First-principles data

formula; symmetry; case; theory; result; experiment
rhombohedral Bi2Se3; -; +2% biaxial strain in the (0001) plane; PET-OMat-S+D3(BJ) (machine-learned potential); lowest optical phonon frequency at Γ (imaginary shown as negative) 41.38 cm-1; -
2H-AlP; -; -; PBE; energy relative to zinc blende 4.09 meV/atom; -
AgKGeS3; #4; -; PET-MAD-S 1.6 (machine-learned potential); ΔHf -0.71 eV per atom; -
Sn3Ge4Se4Te3; #160; +0.8% biaxial strain in the (0001) plane; PBEsol; volume per atom 25.8 Å^3/atom; -
HfZr2SnO8; I-42m; -; PBEsol; theoretical minimum vertical band gap 3.726 eV; -
ordered CuInS1.5Se0.5; #5; -; PBEsol; ΔHf -0.48 eV per atom; -
Mn-Co-Ni compound MnCoNi6; #12; -; LDA; "mean density of states in a window of roughly ±0.2 eV centred on EF 1.519 states/eV per atom; spin polarization around the Fermi energy -47.85 %; largest atomic spin magnetic moment 2.949 μB"; -
Y2LuScO6; P-6m2; -; LDA; conduction-band effective mass 0.90 m0; -
ordered Mg0.5Cd0.5I1.25Cl0.75; -; sheet, +2% biaxial strain in its plane; HSE06; theoretical minimum vertical band gap 3.368 eV; -
MgSiP2; Pna21; -; PBE+D3(BJ); volume per atom 20.8 Å^3/atom; MgSiP2 (I-42d): volume = 20.65 Å³/atom (diffraction)
scandium yttrium indium oxide (Sc2YInO6); #146; +0.5% biaxial strain in the (0001) plane; r2SCAN; conduction-band effective mass 0.53 m0; -
OsGe; P213; -; PBEsol; ΔHf 0.07 eV per atom; -
InTe; P-6m2; +1.5% biaxial strain in the (0001) plane; LDA; volume per atom 34.2 Å^3/atom; unstrained InTe (Fm-3m): volume = 29.22 Å³/atom (diffraction)
La2PbS4; I-42d; -; SCAN; conduction-band effective mass 0.50 m0; -
ordered In0.75Ga0.25Te0.25Se0.75; #156; -; MACE-MPA-0+D3(BJ) (machine-learned potential); volume per atom 30.0 Å^3/atom; -
YIn4N5; C2/m; -; MACE-MPA-0 (machine-learned potential); lowest optical phonon frequency at Γ (imaginary shown as negative) 94.06 cm-1; -